| compound | space group | system | theory | remark | result | measured |
|---|---|---|---|---|---|---|
| B3 magnesium sulfide | - | - | r²SCAN+rVV10 | - | total magnetic moment per atom 0.00 Bohr magnetons per atom | - |
| Ba3AsN | P63/mmc, #194 | - | r²SCAN+rVV10 | - | mean atomic volume 29.8 Å^3/atom | - |
| Ba2Pd | P42/mnm, #136 | wavelength: 633, thickness: 10 | PBEsol, from the optical spectrum | - | intraband plasma energy ħω_p 1.90 eV | - |
| ZnGa3 | Cm, #8 | - | r2SCAN | - | heat of formation 0.04 eV/atom | - |
| SrMgZnTeO6 | P-3, #147 | - | r2SCAN | - | heat of formation -2.11 eV/atom | - |
| KCdAlTe3 | C2/c, #15 | - | r2SCAN | - | modulus of elasticity in shear 9 GPa; modulus of elasticity in tension 24 GPa | - |
| Ba3Zn7O10 | Cmc21, #36 | - | r2SCAN | - | optical dielectric constant 4.21; wavenumber of the lowest optical phonon at the Γ point 25 1/cm; highest zone-centre vibrational frequency including the LO shift 662 1/cm; mean polar phonon frequency 188 1/cm | - |
| Ta3C2N | R-3m, #166 | spin-orbit: if heavy | the Boltzmann equation for a metal (on r²SCAN's electron-phonon coupling, with PBEsol's spin-orbit correction) | - | r2SCAN electron-phonon resistivity at 300 K, SOC-corrected where applicable 54.45 micro-ohm cm; r2SCAN electron-phonon resistivity at 300 K in the lowest-resistivity direction, including any SOC correction 45.36 micro-ohm cm; resistivity anisotropy ρ_max/ρ_min (r2SCAN, with any spin-orbit correction) 1.33; electron mean free path λ at 300 K (r2SCAN, with any SOC correction) 4.3 nm; Drude relaxation time at 300 K 9.3 fs; electrical resistivity of a square nanowire 8 nm wide at 300 K (r2SCAN, with any SOC correction) 66.4 micro-ohm cm | - |
| Be3CrN4 | P-43m, #215 | - | HSE06 | - | theoretical band gap 2.91 eV | - |
| K2ZnSnTe4 | I-42m | - | r²SCAN+rVV10 | - | total magnetic moment per atom 0.00 Bohr magnetons per atom | - |
| KLa2Ga3GeAs4O2 | P21/m | - | HSE06 | - | total magnetic moment per atom 0.00 Bohr magnetons per atom | - |
| Sc3CoC4 | Immm, #71 | - | r2SCAN | - | mass per unit volume 4.55 g cm⁻³; atomization energy per atom 6.43 eV/atom; density of states at the Fermi level 0.254 per eV per atom | - |
| ZnBeSe2 | I-42d, #122 | - | r²SCAN+rVV10 | - | bulk modulus B0 74 GPa | - |
| Zn4GeO6 | I-42d, #122 | temperature: 300, bands: hse06, carriers: electrons, doping: 19 | perturbation theory (r²SCAN) | - | high-frequency dielectric constant used as input to AMSET 3.7 | - |
| BaHfGeO5 | C2/c, #15 | - | r2SCAN | - | heat of formation -2.98 eV/atom | - |
| La3Cu3BiSb3 | R3c, #161 | (41-50) facet | r2SCAN | may be polar | surface energy γ 1.03 J/m2 | - |
| TaV3O6 | R3, #146 | temperature: 300 | r²SCAN+U | - | four-phonon scattering fraction for heat-carrying modes at 300 K from the Boltzmann transport equation with r2SCAN+U 2.2 %; thermal-conductivity-weighted median phonon mean free path Λ50 at 300 K (Boltzmann transport, r2SCAN with Hubbard U) 119.7 nm; gain in phonon thermal conductivity at 300 K with a single isotope per element (r2SCAN with a Hubbard U) 0 % | - |
| niobium diboride | I41/amd, #141 | - | r2SCAN | - | electrical resistivity due to phonon scattering at 300 K in the direction of highest conductivity, calculated with r²SCAN 9.17 micro-ohm cm; resistivity ratio of the least conductive to the most conductive direction at the r2SCAN level 1.09; phonon-limited resistivity at 77 K from the Ziman formula (r2SCAN) 0.73 micro-ohm cm; r2SCAN phonon-limited TCR at 300 K 0.458 % per K; electron transport lifetime τtr at 300 K (Drude model, r2SCAN) 7.6 fs; unscreened plasma frequency ωp from the r²SCAN functional 8.24 eV | - |
| AgHgCd | I4mm, #107 | - | r²SCAN+rVV10 | - | total magnetic moment per atom 0.00 Bohr magnetons per atom | - |
| Fe7Co | Im-3m | - | r2SCAN | - | mass per unit volume 8.09 g cm⁻³; formation energy with respect to competing phases 8 meV/atom; atomization energy per atom 4.73 eV/atom; density of states at the Fermi level 0.74 per eV per atom | - |
| AsPO4 | R3 | - | HSE06 | - | theoretical Eg^dir 5.90 eV | - |
| Cs3ReO5 | P212121, #19 | - | r²SCAN0, of the electrons alone, at long wavelengths | - | refractive index 1.608; birefringence Δn 0.048 | - |
| SbICl2 | P21/m, #11 | - | HSE06+D3 | - | theoretical band gap 3.45 eV | - |
| La3Ti2Ge4N11 | P4bm, #100 | (110) facet | r2SCAN | - | surface energy γ 1.69 J/m2 | - |
| BeSnP2 | P-4m2 | - | r2SCAN | - | modulus of elasticity in shear 53 GPa; modulus of elasticity in tension 131 GPa | - |
| K3Ta2As | Cmcm, #63 | (010) facet | r2SCAN | - | surface energy γ 0.12 J/m2 | - |
| BaAgCuSiTe4 | I-4, #82 | - | Boltzmann equation in the hybrid HSE06 | - | mean relative phonon linewidth at 300 K (HSE06) 11.3 % | - |
| CsBaVO4 | Pnma, #62 | (101) facet | r2SCAN | - | surface energy γ 0.41 J/m2 | - |
| Cs6SBr | C2/m, #12 | (11-1) facet | r²SCAN+rVV10 | - | work function 1.87 eV | - |
| karrooite (magnesium dititanate) | Cmcm, #63 | - | r2SCAN | without LO-TO splitting | highest optical phonon frequency at Γ 751 1/cm | highest zone-centre phonon = 784 cm⁻¹ (at room temperature, by Raman spectroscopy, on a powder) |
| ScRuGe | P-62m, #189 | element: Ge | r²SCAN, harmonic | - | r2SCAN rms vibrational amplitude of Ge per Cartesian direction at 298 K 0.07 Å | - |
| Li2NiSnO4 | P4122, #91 | temperature: 300 | r²SCAN+U | - | four-phonon scattering fraction for heat-carrying modes at 300 K from the Boltzmann transport equation with r2SCAN+U 16.1 %; thermal-conductivity-weighted median phonon mean free path Λ50 at 300 K (Boltzmann transport, r2SCAN with Hubbard U) 35.4 nm | - |